r²SCAN run on fcc Ir, +3% biaxial strain parallel to (001) finished: resistivity times mean free path, ρλ (in the basal plane) = 3.662 10⁻¹⁶ Ω m², resistivity times mean free path, ρλ (along c) = 4.143 10⁻¹⁶ Ω m², energy relative to the unstrained cell = 50.35 meV/atom, mean in-plane stress, positive in tension = 17.90 GPa
PBEsol run on cubic BAs in #216, -1.5% biaxial strain parallel to (001) finished: mean lattice thermal conductivity at 300 K = 1208 W/(m K), lattice thermal conductivity across the c axis at 300 K = 1195 W/(m K), lattice thermal conductivity along the c axis at 300 K = 1234 W/(m K), mean lattice thermal conductivity at 300 K with a single isotope of each element = 1377 W/(m K) [lab value: unstrained BAs (F-43m): thermal conductivity = 1200 W/(m K) (300 K), thermal conductivity = 1160 W/(m K) (295 K, time-domain thermoreflectance); unstrained BAs (zincblende, F-43m): thermal conductivity = 1260 W/(m K) (single crystal, 298 K, isotopically pure 10B, highest of many spots, time-domain thermoreflectance)]
GLLB-SC run on MgZn2S3 in I-4m2, on the lattice of CdZn2S3 finished: hole mass (harmonic mean over directions) = 0.543 m_e
PBEsol run on cubic BSb finished: static permittivity = 11.9
PBEsol run on silver antimonide (AgSb) in #156 (remark: doubtful) finished: density of states within about 0.2 eV of the Fermi level = 0.371 states/eV per atom, mean Fermi velocity = 9.234 10⁵ m/s
PBEsol run on C54 TiSi2 in Fddd, +2% biaxial strain in the (001) plane finished: longest distance from Si to its first shell of neighbours = 2.819 Å, strain normal to the (001) plane = -0.464 %
GLLB-SC run on rocksaline MgMoN2, -1% biaxial strain parallel to (0001) finished: calculated smallest direct gap = 2.163 eV
PBEsol run on Pt in #225, -3% biaxial strain parallel to (001) finished: density = 21.98 g/cm³, mean distance to the nearest neighbour = 2.687 Å, shortest distance from Pt to its first shell of neighbours = 2.687 Å, longest distance from Pt to its first shell of neighbours = 2.789 Å, strain normal to the (001) plane = 4.193 % [lab value: unstrained Pt (native platinum, Fm-3m): density = 21.45 g/cm³]
PET-MAD-S 1.6 (machine-learned potential) run on intermetallic TaWTi2 in #225 finished: elastic constant C11 = 123.1 GPa, elastic constant C12 = 156.2 GPa, elastic constant C44 = 25.31 GPa
LDA run on hexagonal La2O2S in #164, 8 GPa (remark: doubtful) finished: mean electron mass = 0.89 electron masses
WC run on NaN3 in R-3m, started as R3m finished: volume = 14.6 Å³ per atom
PBEsol run on TiNbN2 in P-6m2 finished: density of states within about 0.2 eV of the Fermi level = 0.607 states/eV per atom, mean Fermi velocity = 2.452 10⁵ m/s, shear modulus (Hill average) = 187.6 GPa, Young's modulus (Hill average) = 466.6 GPa, elastic constant C11 = 556.4 GPa, elastic constant C12 = 187.5 GPa
HSE06 run on hawleyite (CdS), 8 GPa finished: calculated smallest direct gap = 2.122 eV [lab value: CdS (cubic, F-43m) at ambient pressure: band gap = 2.5 eV (direct)]
HSE06@PBE run on layered LiRhO2 in R-3m finished: calculated band gap = 3.25 eV
AM05 run on K4HI3 in #221 finished: volume = 42.4 Å³ per atom
PET-OMAD-S (machine-learned potential) run on intermetallic AuAg2In in #164 finished: bulk modulus = 103 GPa